According to optB88-vdW, ordered AlP₀.₂₅As₀.₇₅ (Amm2) has a lowest optical phonon at the zone centre (negative if imaginary) of 71.67 cm⁻¹.
As measured, Ca2B2SiO7 (P-421m) has a volume of 10.19 Å³/atom (diffraction). According to PET-OMAD-S (machine-learned potential), Ca2B2SiO7 (P-421m) has a volume of 10 Å³ per atom.
At the HSE06+D3(BJ) level, 1T-titanium diselenide (P3̄m1) (+1.5% uniaxial strain along [11-20], other dimensions held) shows a density of states within about 0.2 eV of the Fermi level of 0.063 states/eV per atom.
According to PBEsol, LuInCr₂O₈ (lutetium indium chromium oxide) (P3̄m1) has a hole mass (harmonic mean over directions) of 1.438 m_e, a shear modulus (Hill average) of 15.50 GPa, an elastic constant C11 of 84.40 GPa, an elastic constant C12 of 38.34 GPa and an elastic constant C44 of 12.15 GPa.
At the GAM level, PdCo₂Ge₂ (palladium cobalt germanide) (P4/mbm) shows a volume of 13 Å³ per atom.
According to r2SCAN+D3(BJ), PSeCl (P2₁/m) (on the lattice of AsSeCl) has a median energy of the optical transitions of 4.053 eV.
According to r2SCAN+D3(BJ), CaSn2Zn3O6 (P4mm) has a volume of 16 Å³ per atom.
At the r2SCAN level, Pd₂Ge (palladium germanide) (P6₃/mmc) (remark: doubtful: the cell is unstable against strain in DFT) shows an elastic constant C11 of 208.1 GPa, an elastic constant C12 of 219.4 GPa, an elastic constant C13 of 127.8 GPa, an elastic constant C33 of 190.3 GPa and an elastic constant C44 of 35.76 GPa.
At the r2SCAN level, Hf₃S (hafnium sulfide) (P6₃22) shows a formation energy of -0.7 eV per atom.
According to SevenNet-0 (machine-learned potential), ordered Al₀.₅Ga₁.₅Si₂O₇ (P1) has a formation energy of -2.5 eV per atom.
At the HSE06 level, RbTaBr₆ (rubidium tantalum bromide) (R3̄m) shows a formation energy of -1.3 eV per atom.
According to HSE06+D3(BJ), C₇H₁₀N₂O₂ (P1̄) has a calculated band gap of 5.9 eV.